Computed values

B2 TiCu (Pm-3m), initial symmetry P4/mmm by MACE-MPA-0 (machine-learned potential) => volume 14.6 Å³/atom; vs measured: TiCu (P4/mmm): volume = 14.08 Å³/atom (diffraction)
ordered Hf0.5Ti0.5O2 (P4/mmm) by GGA-PBEsol => volume 9.9 Å³/atom
LaAgZnAs2 (P3m1) by GGA-PBE => volume 23.2 Å³/atom
B4 zinc(II) oxide, pressure: 4 GPa by rigid-ion Morse (force field) => volume 11.3 Å³/atom; vs measured: ZnO (P63mc) at ambient pressure: volume = 11.90 Å³/atom (293 K, diffraction)
4H-elemental silicon by PET-OMat-S (machine-learned potential) => volume 20.4 Å³/atom; vs measured: Si (Fd-3m): volume = 20.02 Å³/atom (diffraction)
Co2Sn (P63/mmc), at 10 GPa by GGA-PBEsol => volume 12.6 Å³/atom; vs measured: Co2Sn (P63/mmc) at ambient pressure: volume = 12.62 Å³/atom (diffraction)
calcium difluoride (Fm-3m), ε_[001] = +3%, uniaxial by GGA-PBEsol => volume 13.5 Å³/atom; vs measured: unstrained CaF2 (Fm-3m): volume = 13.58 Å³/atom (diffraction)
CuAu-type LiBi, ε_[100] = +2.4%, uniaxial by r²SCAN (remark: doubtful: the k-mesh, or the interpolation on it, may be too coarse) => volume 24.0 Å³/atom
ZrSi3O8 (R3m), pressure: 1 GPa by rigid-ion Morse (force field) => volume 20.3 Å³/atom
MgY4ScOs2 (R-3m), at 1.5 GPa by GGA-PBE => volume 22.0 Å³/atom
ordered Sc0.5In0.25Al0.25N (C2/m), ε_[100] = +0.8%, uniaxial by GGA-PBE => volume 11.2 Å³/atom
W2SeO9 (P4/mmm), pressure: 4.5 GPa by MACE-MPA-0 (machine-learned potential) => volume 13.6 Å³/atom
Pb2SSe (R-3m) by PET-MAD-S 1.6 (machine-learned potential) => volume 28.1 Å³/atom
MgTe3 (P-421m) by GGA-PBEsol => volume 32.8 Å³/atom
MoZr4N5 (Immm) by r²SCAN => volume 11.7 Å³/atom
YW6P4Cl4 (P-1), -2.4% uniaxial strain along [010] by GGA-PBE => volume 18.5 Å³/atom